First-principles data

1. hexagonal-diamond Ge [P6_3/mmc], uniaxial [11-20] strain of -1.5%: GGA-PBE (remark: without LO-TO splitting) highest optical phonon frequency at Γ 286 cm-1; vs measured: unstrained Ge (4-layer polytype, P63/mmc): highest zone-centre phonon = 299 cm⁻¹ (powder, Raman)
2. Ti3Sn [Pm-3m], -1.5% uniaxial strain along [001]: GGA-PBE (remark: without LO-TO splitting) highest optical phonon frequency at Γ 247 cm-1
3. CuAu-ordered Ga2PAs [P-4m2]: HSE06@PBE calculated bandgap 1.59 eV; vs measured: GaP0.5As0.5 (alloy, F-43m): band gap = 2.05 eV
4. scandium aluminum oxide (Sc3AlO6) [Cm]: mBJ calculated lowest direct bandgap 5.063 eV